Simulation summary

| crystal | space group | case | theory | remark | result | measured |
|---|---|---|---|---|---|---|
| Na2MgPb | P63/mmc | (10-10) surface, 13.4 Å film | PBE | - | specific surface energy 0.57 J m⁻² | - |
| TaNbCN | P3m1, trigonal | oxygen replacing nitrogen (O(N)), biaxial ε∥ = -0.5% on (0001), 11.1% O | PBE | - | electronic DOS in a window of about ±0.4 eV centered on the Fermi energy 0.382 states/eV per atom | - |
| α-quartz SiO2 | P3221 | - | BKS (force field) | - | cell volume per atom 12.7 Å³/atom | volume 12.56 Å³/atom (diffraction) |
| palladium diphosphide (0 0 1) surface | C2/c, monoclinic | t_film = 12.4 Å | PET-OMat-S (machine-learned potential) | - | specific surface energy 1.40 J m⁻² | - |
| tantalum(IV) sulfide | R-3m, rhombohedral | isolated sheet, 4L | PBE+D3(BJ) | - | mean nearest-neighbor separation 2.466 Å; geometric thickness (center to center of the outermost atoms) 20.92 Å; average layer-to-layer distance 5.944 Å | - |
| half-Heusler ScPdSb (1 1 0) surface | - | t_film = 8.9 Å | HSE06 | - | ionization potential (IP) 3.91 eV | - |
| CuPt-ordered GaAlAs2 | R3m | - | PBE | - | a-axis lattice constant 4.068 Å; cell length c 19.92 Å; volumetric mass density 4.303 g cm⁻³; mean nearest-neighbor separation 2.487 Å; minimum nearest-neighbour distance 2.484 Å | - |
| CoRu | - | thin film exposing the (001) face, thickness of about 12 Å, with substitution of the outermost Ru by Al | optB88-vdW | doubtful | work function φ 4.53 eV | - |